| compound | symmetry | case | method | remark | result | measured |
|---|---|---|---|---|---|---|
| Pt₃CuAl₂ | P4/mmm, no. 123 | - | GGA-PBEsol | - | lowest optical phonon frequency at Γ (imaginary shown as negative) 54.39 cm⁻¹ | - |
| PdAu3In2 | C2/m | - | PET-MAD-S 1.6 (machine-learned potential) | without LO-TO splitting | highest optical phonon frequency at Γ 166 cm⁻¹ | - |
| TiIrGe | Pnma, no. 62 | - | r²SCAN | - | volume 15.2 Å³/atom | - |
| KAgCdS₂ | P2/c, no. 13 | neutral cadmium vacancy (V_Cd), periodic cell with 30 atoms | MS-PBEl | - | computed width of the largest electronic gap close to E_F 2.079 eV; computed highest occupied to lowest unoccupied eigenvalue gap 2.079 eV | undoped KAgCdS2 (alloy, P-3m1): band gap = 1.92 eV (diffuse reflectance) |
| SrGa₅ | P6/mmm, no. 191 | (112̄0) surface, film thickness 11.4 Å | vdW-DF2 | doubtful | density of states within about 0.2 eV of the Fermi energy 0.550 states/eV per atom | - |
| Hf₂TaSe₄Te₂ | C2/m, no. 12 | isolated sheet, 1L | r²SCAN | - | density of states within about 0.2 eV of the Fermi energy 0.358 states/eV per atom | - |
| Tl2ZrSe3 | P21/m | (010) surface, 6.0 Å film | r2SCAN+rVV10 | - | CBM depth below vacuum 3.81 eV | - |
| TaNbC2 | P4/nmm | (100) surface, 4.7 Å film | r²SCAN | - | mean nearest-neighbour distance 2.167 Å; vertical distance between the film's topmost and bottommost nuclei 3.191 Å; min. internuclear distance 2.114 Å | - |
| β-As₂Te₃ | R3̄m, no. 166 | lutetium on the tellurium site (Lu_Te) (3-fold site), 1 in every 21 substituted | HSE06+D3(BJ) | doubtful: it includes the strain energy of another functional's geometry | ΔE_sub -1.74 eV | - |
| Pt5Cu6Zn | Immm | (001) surface, 11.4 Å film | r2SCAN+D3(BJ)+SOC | - | computed band gap E_g 0.00 eV | - |
| SrSiO₃ | Pna2₁, no. 33 | - | MACE-MPA-0 (machine-learned potential) | - | VRH shear modulus G 19.85 GPa; VRH-averaged elastic modulus E 54.02 GPa; Hill-averaged Poisson ratio 0.361; isotropic aggregate V_P 5.432 km/s; aggregate shear-wave velocity V_S 2.535 km/s; θ_D from elastic constants 326.7 K | - |
| Li₂BeSiTe₄ | I4̄, no. 82 | magnesium on the beryllium site (Mg_Be), 1 in every 4 substituted | HSE | - | computed width of the largest electronic gap close to E_F 2.281 eV; computed highest occupied to lowest unoccupied eigenvalue gap 2.281 eV | - |
| Sc5Ru4In | P4/mmm | - | MACE-MPA-0 (machine-learned potential) | - | volume 17.8 Å³/atom | - |
| CaAg₄ZnGa₂ | R3̄m, no. 166 | - | GGA-PBEsol | - | computed band gap E_g 0.00 eV | - |
| Ti₄Ir₃ | P6₃/m, no. 176 | (101̄0) surface, film thickness 12.9 Å | r²SCAN | - | density of states within about 0.2 eV of the Fermi energy 0.683 states/eV per atom | - |
| ZrTaSi | P4/nmm, no. 129 | (100) surface, film thickness 3.8 Å | HSE | - | density of states within about 0.2 eV of the Fermi energy 0.595 states/eV per atom | - |
| InGa2AsSb2 | P3m1 | Ge substituting for Ga (site 2 of 4), 1 in 12 | r²SCAN | - | lattice parameter a 4.336 Å; c-axis lattice parameter 21.39 Å; average distance from the impurity site to the 4 nearest atoms 2.705 Å; relative change in volume per atom 0.802 % | - |
| RhCo₂Ni | P4mm, no. 99 | (110) surface, film thickness 3.6 Å | r²SCAN | - | magnetic moment 1.56 μB per atom | - |
| Mo₆MnTe₆ | C2/m, no. 12 | neutral oxygen interstitial (Oᵢ), pure-element reservoirs, 26-atom supercell | rVV10 | not the ground state | formation energy -0.65 eV | - |
| LiF₂H | R3̄m, no. 166 | - | HSE | - | computed width of the largest electronic gap close to E_F 10.73 eV; computed highest occupied to lowest unoccupied eigenvalue gap 10.73 eV | - |
| Fe₂Pt₃Al | Cmmm, no. 65 | (010) surface, film thickness 17.5 Å | HISS | - | density of states within about 0.2 eV of the Fermi energy 0.239 states/eV per atom; spin polarization near the Fermi level -13.85 %; largest single-site spin moment (m_max) 3.535 μB | - |
| MnNiSe₂O₈ | P3̄m1, no. 164 | neutral manganese-on-selenium antisite (Mn_Se), periodic cell with 36 atoms | r²SCAN | not the ground state | average outward relaxation of the first-neighbor shell around the defect 0.009 Å; max. displacement of host atoms 0.069 Å | - |
| LaPd₂Ga | R3̄m, no. 166 | (112̄0) surface, film thickness 4.4 Å | PET-OMat-S (machine-learned potential) | - | surface energy σ 0.96 J/m2 | - |
| AsNbO₄ | P1̄, no. 2 | - | r2SCAN+D3(BJ) | - | lattice parameter a 5.118 Å; b 5.119 Å; c-axis lattice parameter 6.770 Å | - |
| RbIrPoO₆ | P312, no. 149 | (112̄0) surface, film thickness 5.5 Å | HSE | - | magnetic moment 0.11 μB per atom | - |
| MnTe2 | Cmcm | - | HSE | - | largest single-site spin moment (m_max) 4.078 μB | MnTe2 (cubic, Pa-3): ordered moment = 5 μB (for Mn, 4.2 K) |
| LaPdPb | P-62m | (10-10) surface, 13.4 Å film | HSE | - | density of states within about 0.2 eV of the Fermi energy 0.437 states/eV per atom | - |
| MgHgI₂ | - | (112̄0)-oriented film, approximately 8 Å thick, indexed in the ordered unit cell, with Cl on the outermost I sites | rMS-RPBEl | - | ionization potential 5.11 eV | - |
| Y₈SbAs₃Te₄ | R3̄m, no. 166 | neutral yttrium self-interstitial (Yᵢ), periodic cell with 32 atoms | SG4 | - | density of states within about 0.4 eV of the Fermi energy 0.479 states/eV per atom | - |
| NbMoRu₆ | P4/mmm, no. 123 | zirconium on the niobium site (Zr_Nb), 1 in every 4 substituted | r²SCAN | - | lattice parameter a 3.857 Å; c-axis lattice parameter 7.726 Å; average distance from the impurity site to the 12 nearest atoms 2.795 Å; relative change in volume per atom 0.700 % | - |
| AuGaS₂ | Cc, no. 9 | (010) surface, film thickness 8.4 Å | r²SCAN | - | ionization potential 5.90 eV | - |
| Ba₃Fe₃Si₂TaO₁₄ | P321, no. 150 | neutral barium vacancy (V_Ba), periodic cell with 46 atoms | DD-r2SCANH | not the ground state | computed width of the largest electronic gap close to E_F 2.433 eV; computed highest occupied to lowest unoccupied eigenvalue gap 2.433 eV; total magnetic moment per cell 28 μB; largest single-site spin moment (m_max) 4.055 μB | - |